{"formula": "monoclinic AlAs₂In₄N₃", "sg": "Cm, No. 8", "case": "-2% uniaxial strain along [010]", "xc": "r2SCAN meta-GGA", "near-Fermi-level density of states (DOS, window half-width ≈ 0.2 eV) [states/eV per atom]": 0.080, "energy difference ΔE with respect to the unstrained lattice [meV/atom]": 2.627, "stress along the uniaxial loading direction (positive for tension) [GPa]": -2.229}
{"formula": "orthorhombic Mg₂N₃P", "sg": "Cmc2₁, No. 36", "case": "-2.4% uniaxial strain along [010]", "xc": "PET-OMAD-S (machine-learned potential)", "volume [Å³/atom]": 11, "measured": "unstrained Mg2N3P (Cmc21): volume = 10.87 Å³/atom (diffraction)"}